First-principles data

wurtzite InP (space group P63mc) was studied in PBEsol+D3(BJ) (remark: doubtful: it includes the strain energy of another functional's geometry), where its heat of formation equals -0.13 eV atom⁻¹. In experiments on InP (F-43m), the formation enthalpy is -75 kJ/mol, or -0.39 eV/atom (298 K, thermochemical tables).